{"formula": "LaCuZnGa2", "sg": "I-4m2", "case": "Co substituting for Cu, 1 in 5", "xc": "PBEsol+DMFT", "largest persistent d-electron local moment in the paramagnet [Bohr magnetons]": 0.982, "maximum short-time (τ = 0) d-shell moment [Bohr magnetons]": 1.635}
{"formula": "PtNi2Al3", "sg": "P-3m1", "case": "(10-10) surface, 10.8 Å film", "xc": "MACE-MPA-0 (machine-learned potential)", "γ_surf [J m⁻²]": 1.54}
{"formula": "Cs2In2As2O", "sg": "C2/m", "case": "Se replacing As (Se_As), 1 of 8 replaced", "xc": "DFT (r2SCAN)", "lattice constant a [Å]": 13.12, "cell parameter along the b axis [Å]": 4.494, "unit-cell parameter c [Å]": 8.467, "average bond length at the dopant site (3 nearest neighbors) [Å]": 2.808, "change in average atomic volume [%]": 0.916}
{"formula": "Cs2NbBr2I4", "sg": "C2/m", "xc": "TASK", "electronic DOS in a window of about ±0.2 eV centered on the Fermi energy [states/eV per atom]": 0.702}
{"formula": "HfNb2Si2", "sg": "P4/mbm", "case": "(101) surface plane, 10.8 Å thin film", "xc": "r²SCAN+SOC", "theoretical energy gap [eV]": 0.00}
{"formula": "copper silver sulfide", "sg": "Cmcm", "xc": "N12", "theoretical largest eigenvalue gap in the neighborhood of the Fermi level [eV]": 0.611, "theoretical highest occupied to lowest unoccupied eigenvalue gap [eV]": 0.611, "measured": "AgCuS (room-temperature orthorhombic (beta), Cmc21): band gap 0.9 eV (optical diffuse reflectance)"}
{"formula": "Ti2MnFe", "sg": "P4/mmm", "xc": "SevenNet-0 (machine-learned potential)", "V/N [Å³ per atom]": 12.9}
{"formula": "Mg7In2", "sg": "P-31m", "case": "(10-11) surface, 8.1 Å film", "xc": "DFT (r2SCAN)", "WF [eV]": 3.75}
{"formula": "Sc4SbTe3", "sg": "Cmmm", "case": "As replacing Sb (As_Sb), 1 of 4 replaced", "xc": "r²SCAN+SOC", "remark": "doubtful: it includes the strain energy of another functional's geometry", "ΔE_sub [eV]": -1.18}
{"formula": "Pb2CdSnSe4", "sg": "R3m", "xc": "DFT-PBEsol", "remark": "without LO-TO splitting", "top zone-centre optical mode [1/cm]": 157}
{"formula": "Ti4Cu2O", "sg": "Fd-3m", "xc": "DFT (r2SCAN)", "electronic DOS in a window of about ±0.4 eV centered on the Fermi energy [states/eV per atom]": 0.625, "spin polarization near EF [%]": -21.10, "largest local magnetic moment (spin contribution) [Bohr magnetons]": 0.419}
{"formula": "Ni4PdAlGa2", "sg": "P4/mmm", "xc": "DFT-PBEsol", "electronic DOS in a window of about ±0.4 eV centered on the Fermi energy [states/eV per atom]": 0.418, "Ni4PdAl3–Ni4PdGa3 mixing energy (P4/mmm endmembers as reference) [meV atom⁻¹]": -4.559}